Compound & Symmetry & Case & Theory & Result & measured \\
\hline
Au3In & Pmmn & - & PBEsol & lattice constant a 4.706 Å; lattice parameter b 5.911 Å; c-axis lattice parameter 5.144 Å; theoretical density 16.38 g/cc; avg. NN distance r$_{NN}$ 2.905 Å; shortest interatomic distance d$_{min}$ 2.902 Å & a = 4.746, b = 5.864, c = 5.168 Å (X-ray diffraction, on the paper's own axes) \\
GeCu2O4 & Fddd & - & PBEsol & lattice constant a 7.849 Å; lattice parameter b 7.850 Å; c-axis lattice parameter 9.950 Å & - \\
ZnIn$_2$S$_4$ & - & Zn-site Li (Li$_{Zn}$) in a sheet, site fraction 1/4 & PBEsol & lattice constant a 3.842 Å; distance between the outermost atomic planes 10.11 Å; mean dopant–neighbour distance over the 3 closest atoms 2.360 Å; per-atom area change ΔA/A$_0$ -0.840 % & - \\
Li$_3$LaCSe & #156 & - & PBE & lattice constant a 4.033 Å; c-axis lattice parameter 6.805 Å; theoretical density 4.343 g/cc; avg. NN distance r$_{NN}$ 2.383 Å; average distance from Se to its 7 nearest neighbors 2.617 Å & - \\
ordered Cd$_{0.25}$Zn$_{0.75}$Se$_{0.5}$Te$_{0.5}$ & #6 & - & PBEsol & lattice constant a 7.299 Å; lattice parameter b 4.220 Å; c-axis lattice parameter 7.328 Å & - \\
Ta$_2$Nb$_2$C$_3$ & #160 & - & PBEsol & lattice constant a 3.111 Å; c-axis lattice parameter 30.48 Å & - \\
layered LiTiO$_2$ & - & Ti-site Bi (Bi$_{Ti}$), with 25% bismuth & PBEsol & lattice constant a 3.066 Å; c-axis lattice parameter 14.86 Å; mean dopant–neighbour distance over the 6 closest atoms 2.282 Å; lattice volume change on a per-atom basis 13.86 % & - \\
ordered Si$_{0.5}$Ge$_{0.5}$ & #160 & Si-site Mn (Mn$_{Si}$) (next to 1 Ge and 3 Si), biaxially strained by +2.4% in the (0001) plane ({111} in cubic notation), 6.25% replaced by manganese & PBEsol & lattice constant a 8.044 Å; c-axis lattice parameter 9.475 Å; mean dopant–neighbour distance over the 4 closest atoms 2.399 Å; lattice volume change on a per-atom basis -0.644 % & - \\
ordered Cd$_{0.5}$Zn$_{0.5}$Se$_{0.5}$Te$_{0.5}$ & #160 & Cd-site Cu (Cu$_{Cd}$), site fraction 1/7 & PBEsol & lattice constant a 4.255 Å; c-axis lattice parameter 20.95 Å; mean dopant–neighbour distance over the 4 closest atoms 2.445 Å; lattice volume change on a per-atom basis -2.619 % & - \\
ordered Ta$_{0.8}$Nb$_{0.2}$C & #166 & C-site B (B$_{C}$) (site 2 of 3), with 20% boron & r2SCAN & lattice constant a 3.177 Å; c-axis lattice parameter 38.97 Å; mean dopant–neighbour distance over the 6 closest atoms 2.270 Å; lattice volume change on a per-atom basis 1.637 % & - \\
MnCoP & #62 & - & PBEsol & lattice constant a 5.773 Å; lattice parameter b 3.413 Å; c-axis lattice parameter 6.596 Å; theoretical density 7.403 g/cc; avg. NN distance r$_{NN}$ 2.230 Å; shortest interatomic distance d$_{min}$ 2.159 Å & a = 5.96, b = 3.49, c = 6.717 Å (diffraction, on the paper's own axes) \\
Ga3AsSb2 & Cmc21 & - & PBEsol & lattice constant a 4.209 Å; lattice parameter b 21.79 Å; c-axis lattice parameter 6.924 Å & - \\